Computed values

| Crystal | Symmetry | Theory | Result | observed |
|---|---|---|---|---|
| cubic NaScOsH6 | F-43m, No. 216 | r2SCAN meta-GGA | density 5.662 g/cm^3; average nearest-neighbor distance 1.854 angstrom; a-axis lattice constant 6.768 angstrom; average of the 12 shortest interatomic distances from the Sc site 2.393 angstrom | - |
| tetragonal Zr4CuPdAs6 | I-42m, No. 121 | r2SCAN meta-GGA | density 7.288 g/cm^3; average nearest-neighbor distance 2.705 angstrom; a-axis lattice constant 5.266 angstrom; lattice parameter c 16.18 angstrom; mean Pd–neighbor distance (8 nearest neighbors) 2.762 angstrom; mean Cu–neighbor distance (8 nearest neighbors) 2.769 angstrom | - |
| tetragonal CsNa2SbO4 | I-42m, No. 121 | r2SCAN meta-GGA | density 4.168 g/cm^3; average nearest-neighbor distance 2.146 angstrom; a-axis lattice constant 6.032 angstrom; lattice parameter c 7.987 angstrom; average of the 8 shortest interatomic distances from the Cs site 3.109 angstrom | - |
| tetragonal Nb4RuMo3 | P4/mmm, No. 123 | r2SCAN meta-GGA | density 9.578 g/cm^3; average nearest-neighbor distance 2.772 angstrom; a-axis lattice constant 3.205 angstrom; lattice parameter c 12.84 angstrom; average of the 8 shortest interatomic distances from the Ru site 2.775 angstrom | - |
| hexagonal EuZnSi | P63/mmc, No. 194 | DFT (PBEsol) | density 6.543 g/cm^3; average nearest-neighbor distance 2.669 angstrom; a-axis lattice constant 4.189 angstrom; lattice parameter c 8.197 angstrom; average of the 12 shortest interatomic distances from the Eu site 3.170 angstrom | a = 4.302, c = 8.616 Å (diffraction) |
| cubic K2SBr6 | Fm-3m, No. 225 | HSE06 hybrid DFT | density 3.454 g/cm^3; average nearest-neighbor distance 2.744 angstrom; a-axis lattice constant 10.43 angstrom; average Br-site bond length (first coordination sphere) 2.474 angstrom | - |
| Ta3MoSi2 | Cmmm | r2SCAN meta-GGA | density 12.16 g/cm^3; average nearest-neighbor distance 2.682 angstrom; a-axis lattice constant 4.334 angstrom; lattice parameter b 12.26 angstrom; lattice parameter c 3.572 angstrom; average of the 12 shortest interatomic distances from the Ta site 2.837 angstrom | - |
| tetragonal IrSi2 | I4/mcm, No. 140 | r2SCAN meta-GGA | density 9.619 g/cm^3; average nearest-neighbor distance 2.419 angstrom; a-axis lattice constant 5.635 angstrom; lattice parameter c 5.401 angstrom; average of the 10 shortest interatomic distances from the Ir site 2.572 angstrom | - |
| tetragonal Ti2Ru3AgAl2 | P4/mmm, No. 123 | r2SCAN meta-GGA | density 8.044 g/cm^3; average nearest-neighbor distance 2.626 angstrom; a-axis lattice constant 3.084 angstrom; lattice parameter c 12.17 angstrom; average of the 8 shortest interatomic distances from the Ag site 2.754 angstrom | - |
| hexagonal NbAl5 | P6322, No. 182 | r2SCAN meta-GGA | density 3.933 g/cm^3; average nearest-neighbor distance 2.787 angstrom; a-axis lattice constant 4.976 angstrom; lattice parameter c 8.968 angstrom; average of the 12 shortest interatomic distances from the Nb site 2.829 angstrom | - |
| rhombohedral HgPbF6 | R-3, No. 148 | r2SCAN meta-GGA | density 6.773 g/cm^3; average nearest-neighbor distance 2.107 angstrom | - |
| rhombohedral InAl4N2As3 | R3m, No. 160 | DFT (PBEsol) | density 4.278 g/cm^3; average nearest-neighbor distance 2.145 angstrom; a-axis lattice constant 3.725 angstrom; lattice parameter c 46.09 angstrom; average of the 4 shortest interatomic distances from the As site 2.403 angstrom | - |
| cubic TiAuGa | F-43m, No. 216 | r2SCAN meta-GGA | density 9.438 g/cm^3; average nearest-neighbor distance 2.619 angstrom; a-axis lattice constant 6.049 angstrom; average of the 4 shortest interatomic distances from the Ti site 2.619 angstrom | - |
| chalcopyrite magnesium silicon arsenide | I-42d, No. 122 | r2SCAN meta-GGA | density 3.593 g/cm^3; average nearest-neighbor distance 2.424 angstrom; a-axis lattice constant 5.911 angstrom; lattice parameter c 10.70 angstrom; mean As–neighbor distance (2 nearest neighbors) 2.360 angstrom | a = 5.908, c = 10.6 Å |
| orthorhombic In3BAl2Sb6 | Pmm2, No. 25 | DFT (PBEsol) | density 5.339 g/cm^3; average nearest-neighbor distance 2.583 angstrom; a-axis lattice constant 4.342 angstrom; lattice parameter b 13.12 angstrom; lattice parameter c 6.224 angstrom; average of the 4 shortest interatomic distances from the B site 2.385 angstrom | - |
| Zr8FeNi3 | P422 | r2SCAN meta-GGA | density 7.248 g/cm^3; average nearest-neighbor distance 2.702 angstrom; a-axis lattice constant 6.391 angstrom; lattice parameter c 5.394 angstrom; mean Ni–neighbor distance (10 nearest neighbors) 2.735 angstrom; mean Fe–neighbor distance (10 nearest neighbors) 2.703 angstrom | - |
| CaZnAl2 | R-3m | r2SCAN meta-GGA | density 3.008 g/cm^3; average nearest-neighbor distance 2.724 angstrom; a-axis lattice constant 4.248 angstrom; lattice parameter c 16.89 angstrom; average of the 3 shortest interatomic distances from the Al site 2.558 angstrom | - |
| rhombohedral lanthanum trialuminide | R-3m, No. 166 | r2SCAN meta-GGA | density 4.099 g/cm^3; average nearest-neighbor distance 2.849 angstrom; a-axis lattice constant 6.633 angstrom; lattice parameter c 21.03 angstrom; average of the 12 shortest interatomic distances from the La site 3.266 angstrom | LaAl3 (P63/mmc): density 4.12 g/cm³ (X-ray density) |
| CaMgBiH | P4/nmm | r2SCAN meta-GGA | density 5.170 g/cm^3; average nearest-neighbor distance 2.672 angstrom; a-axis lattice constant 4.430 angstrom; lattice parameter c 8.980 angstrom; average of the 4 shortest interatomic distances from the Ca site 2.429 angstrom | - |
| monoclinic Ga4AlBN2As4 | Cm, No. 8 | r2SCAN meta-GGA | density 5.164 g/cm^3; average nearest-neighbor distance 2.098 angstrom; a-axis lattice constant 19.02 angstrom; lattice parameter b 3.611 angstrom; lattice parameter c 6.390 angstrom; β angle of the conventional unit cell 109.2 deg | - |
| rhombohedral Zn6HgSe3Te4 | R3m, No. 160 | r2SCAN meta-GGA | density 5.900 g/cm^3; average nearest-neighbor distance 2.557 angstrom; a-axis lattice constant 4.231 angstrom; lattice parameter c 72.98 angstrom; average of the 4 shortest interatomic distances from the Zn site 2.579 angstrom | - |
| monoclinic Lu3InC2F4 | Cm, No. 8 | r2SCAN meta-GGA | density 8.891 g/cm^3; average nearest-neighbor distance 2.270 angstrom; lattice parameter b 3.595 angstrom; lattice parameter c 6.207 angstrom; β angle of the conventional unit cell 116.4 deg; average of the 6 shortest interatomic distances from the In site 2.486 angstrom | - |
| Cd3Mg3S4Te2 | P3m1 | r2SCAN meta-GGA | density 4.022 g/cm^3; average nearest-neighbor distance 2.526 angstrom; a-axis lattice constant 4.259 angstrom; lattice parameter c 20.86 angstrom; average of the 4 shortest interatomic distances from the Mg site 2.604 angstrom | - |
| tetragonal Cu2CoGeSe4 | I-42m, No. 121 | DFT (PBEsol) | density 5.806 g/cm^3; average nearest-neighbor distance 2.344 angstrom; a-axis lattice constant 5.473 angstrom; lattice parameter c 10.97 angstrom; average of the 4 shortest interatomic distances from the Ge site 2.457 angstrom | density 5.55 g/cm³ (tetragonal) |
| triclinic AlPOTeSe2 | P1, No. 1 | r2SCAN meta-GGA | density 3.809 g/cm^3; average nearest-neighbor distance 1.964 angstrom; a-axis lattice constant 5.479 angstrom; lattice parameter b 5.879 angstrom; lattice parameter c 6.221 angstrom; mean Se–neighbor distance (2 nearest neighbors) 2.317 angstrom | - |
| rhombohedral Sr2CuSi | R3m, No. 160 | r2SCAN meta-GGA | density 3.455 g/cm^3; average nearest-neighbor distance 2.826 angstrom; a-axis lattice constant 4.255 angstrom; lattice parameter c 24.54 angstrom; average of the 3 shortest interatomic distances from the Si site 2.457 angstrom | - |
| trigonal TlInS | P3m1, No. 156 | r2SCAN meta-GGA | density 6.848 g/cm^3; average nearest-neighbor distance 2.852 angstrom; mean In–neighbor distance (3 nearest neighbors) 2.720 angstrom; mean Tl–neighbor distance (3 nearest neighbors) 3.115 angstrom | - |
| cubic Zn6HfO8 | Fm-3m, No. 225 | r2SCAN meta-GGA | density 7.239 g/cm^3; average nearest-neighbor distance 2.114 angstrom; a-axis lattice constant 8.623 angstrom; average of the 6 shortest interatomic distances from the Hf site 2.067 angstrom | - |
| tetragonal Li2LaGaO4 | I-42m, No. 121 | r2SCAN meta-GGA | density 5.146 g/cm^3; average nearest-neighbor distance 1.960 angstrom; a-axis lattice constant 5.261 angstrom; lattice parameter c 6.680 angstrom; average of the 4 shortest interatomic distances from the Ga site 1.856 angstrom | - |
| orthorhombic LaPdGa2Si | Imm2, No. 44 | r2SCAN meta-GGA | density 7.223 g/cm^3; average nearest-neighbor distance 2.646 angstrom; a-axis lattice constant 4.225 angstrom; lattice parameter b 4.240 angstrom; lattice parameter c 10.60 angstrom; average Ga-site bond length (first coordination sphere) 2.548 angstrom | - |
| orthorhombic ordered InP0.25Sb0.75 | Amm2, No. 38 | r2SCAN meta-GGA | density 5.428 g/cm^3; average nearest-neighbor distance 2.706 angstrom; a-axis lattice constant 4.519 angstrom; lattice parameter b 9.051 angstrom; lattice parameter c 12.80 angstrom; average of the 4 shortest interatomic distances from the In site 2.772 angstrom | - |
| tetragonal RhAl3 | P4/nmm, No. 129 | r2SCAN meta-GGA | density 5.131 g/cm^3; average nearest-neighbor distance 2.630 angstrom | - |